Simulation summary

Compound	Symmetry	System	experiment	Method	Remark	Highest zone-center phonon frequency [cm-1]
BNbC₂	P6₃mc	-	-	RPBE	without LO-TO splitting	835
YSc2In2N5	Imm2	-1% biaxial strain in the (001) plane	-	DFT-LDA	without LO-TO splitting	613
MoWO6	P4mm	-1.6% biaxial strain in the (001) plane	-	SevenNet-0 (machine-learned potential)	without LO-TO splitting	1001
Rb₂TiF₆	P3̄m1	on the lattice of Rb2HfF6	-	GGA-PBE	without LO-TO splitting	556
SiC	P6̄m2	+3.6% biaxial strain in the (0001) plane, other dimensions held	unstrained SiC (3-layer polytype, F-43m): highest zone-centre phonon 795 cm⁻¹ (Raman)	r2SCAN+rVV10	without LO-TO splitting	891
LiIn₅Te₈	C2	-	-	PET-OMat-S+D3(BJ) (machine-learned potential)	without LO-TO splitting	358
ordered Hg₀.₅Zn₀.₅Se	P3m1	on the lattice of HgZnS2	-	PET-OMAD-S (machine-learned potential)	without LO-TO splitting	266
ordered AlP₀.₆As₀.₄	I4̄m2	-	-	PET-OMAD-S+D3(BJ) (machine-learned potential)	without LO-TO splitting	470
NiPtAsI	P3m1	-	-	SevenNet-0 (machine-learned potential)	without LO-TO splitting	227
NaCl-type YSe	-	-1.2% biaxial strain in the (001) plane	-	GGA-PBEsol	without LO-TO splitting	228
ordered Mg₀.₅Zn₀.₅O	P3m1	+2.4% biaxial strain in the (0001) plane, other dimensions held	-	PET-OMat-S+D3(BJ) (machine-learned potential)	without LO-TO splitting	498
Ti₃Ni₃GeSi₂	P6̄	-	-	MACE-MPA-0 (machine-learned potential)	without LO-TO splitting	380
HfSnO₄	Cmmm	+3% biaxial strain in the (001) plane	-	GGA-PBE	without LO-TO splitting	688
LaLuAl₂O₆	I4̄2m	at 1.5 GPa	-	SevenNet-0 (machine-learned potential)	without LO-TO splitting	747
PbB2GeO6	R-3	-	-	MACE-MPA-0 (machine-learned potential)	without LO-TO splitting	1163
ordered Sr₀.₅Ca₀.₅HfO₃	Cmmm	-	-	GGA-PBE	without LO-TO splitting	767
Na₄MnSiF₁₂	R3̄m	-	-	MACE-MPA-0 (machine-learned potential)	without LO-TO splitting	739
CuSbS₂	C2/m	-	CuSbS2 (orthorhombic chalcostibite, Pnma): highest zone-centre phonon 332 cm⁻¹ (film, Raman spectroscopy)	PET-MAD-S 1.6 (machine-learned potential)	without LO-TO splitting	285
Nb₃Ag	P2/m	-	-	PET-OMAD-S (machine-learned potential)	without LO-TO splitting	201
B2 CdLa	-	-	-	GGA-PBEsol	without LO-TO splitting	103
NiPtCu₆	Fm3̄m	-	-	EAM (force field)	without LO-TO splitting	294
TaVSe₅	I4mm	-	-	PET-MAD-S 1.6 (machine-learned potential)	without LO-TO splitting	284
Zr4CAs4	I4/mmm	-2.4% biaxial strain in the (001) plane	-	GGA-PBEsol	without LO-TO splitting	440
ordered Hg₀.₅Zn₀.₅S	R3m	-	-	PET-OMat-S (machine-learned potential)	without LO-TO splitting	306
ordered InP₀.₅As₀.₅	P4̄m2	-	-	GGA-PBEsol	without LO-TO splitting	296
ordered CsI₀.₅Br₀.₅	Fm3̄m	-	-	GGA-PBEsol	without LO-TO splitting	70
Al₂AsN	P4/mmm	-1.5% uniaxial strain along [100]	-	PET-MAD-S 1.6 (machine-learned potential)	without LO-TO splitting	505
Pb₂Ti₂N₃F₃	Pmmm	-	-	SevenNet-l3i5 (machine-learned potential)	without LO-TO splitting	769
InGa₂Sb₃	P6₃mc	-	-	SevenNet-l3i5+D3(BJ) (machine-learned potential)	without LO-TO splitting	193
BN	F-43m	+2.4% uniaxial strain along [110], other dimensions held	unstrained BN (zinc blende (cubic), F-43m): highest zone-centre phonon 1056 cm⁻¹ (Raman scattering)	MACE-MPA-0+D3(BJ) (machine-learned potential)	without LO-TO splitting	983
MgSiO₃	R3c	-1.6% uniaxial strain along [1-100]	unstrained MgSiO3 (R-3): highest zone-centre phonon 802 cm⁻¹ (powder, 293 K, Raman spectroscopy)	MACE-MPA-0 (machine-learned potential)	without LO-TO splitting	832
LaSi₂	P6/mmm	-	-	PET-OMat-S (machine-learned potential)	without LO-TO splitting	380